Calculated properties

formula, symmetry, system, theory, theoretical band gap [eV], experiment
Ba2Au5Ga, -, "(100) film, about 10 Å thick (on the ordered crystal's own axes), with Cu for the outermost Au", HSE06 hybrid DFT, 0.00, -
AlCCrTi, P-6m2, "(11-20) surface, 5.8 Å film", HSE06 hybrid DFT, 0.00, -
O3PdSr2, Immm, "(0 0 1) surface, 12.7 Å film", HSE06@PBE, 2.03, -
Ag5MgSr, -, "(100) surface slab, about 7 Å thick", HSE06 hybrid DFT, 0.00, -
N2O6Pd, P2_1/c, "two-dimensional crystal, 2 layers", rVV10, 1.44, -
α-zirconium(II) iodide, P2_1/m, "two-dimensional crystal, 4 layers", HSE12, 0.87, "bulk ZrI2 (α (β-MoTe2 type), P21/m): band gap = 0.1 eV (approximate, electrical)"
IrRh, Pmmn, "(1 1 0) surface, 8.8 Å film", HSE06 hybrid DFT, 0.00, -
B3Hf3N2Zr3, Cm, -, HSE06 hybrid DFT, 0.00, -
Cu2Zn3, Fdd2, "(0 1 0) surface, 9.2 Å film", HSE06 hybrid DFT, 0.00, -
ordered Hf0.5Zr0.5As0.5P0.5, P-6m2, -, HSE06 hybrid DFT, 0.00, -
Cu2CdGeS4, I-42m, -, HSE12s, 1.85, "Cu2CdGeS4 (orthorhombic wurtzite-like, Pmn21): band gap = 2.05 eV (quoted from earlier experiment)"
ordered AgTe0.5SSe0.5, Cmc2_1, "(0 1 0) surface, 8.4 Å film", optB88-vdW, 1.37, -
IrNi4, -, "(100) surface slab, about 8 Å thick ({310} on the underlying cubic axes), with Fe for the outermost Ni", vdW-DF-cx, 0.00, -
Mg2Rh2Zn, P4/mbm, "(1 0 1) surface, 13.2 Å film", r2SCAN+D3(BJ)-ATM, 0.00, -
CuNb3Ru4, I4/mmm, "(1 0 0) surface, 6.6 Å film", HSE06 hybrid DFT, 0.00, -
Al2Sc3Zn, P4/mmm, -, HSE06 hybrid DFT, 0.00, -